{"compound": "tellurite (tellurium dioxide)", "system": "+1.6% uniaxial strain parallel to [001]", "method": "r²SCAN+D4", "theoretical smallest direct gap [eV]": 2.731, "experiment": "unstrained TeO2 (Pbca): optical gap = 3.7 eV (optical absorption)"}